Simulation summary

r²SCAN+rVV10 predicts that CaYCuTe2Se (Cmcm) (remark: without LO-TO splitting) has a top zone-centre optical mode of 194 cm-1. Measurements on WF5 (C2/m) find a highest zone-centre phonon of 751 cm⁻¹ (powder, 295 K, ATR infrared spectroscopy). r²SCAN+U+rVV10 gives tungsten pentafluoride (WF5) (C2/c, #15) (remark: without LO-TO splitting) a top zone-centre optical mode of 731 cm-1. r²SCAN+rVV10 predicts that CaSn2S4 (Pnma, #62) (remark: has imaginary modes; without LO-TO splitting) has a top zone-centre optical mode of 371 cm-1. DFT (r2SCAN) gives Sr3CuPtO6 (C2/c, #15) (remark: without LO-TO splitting) a top zone-centre optical mode of 621 cm-1.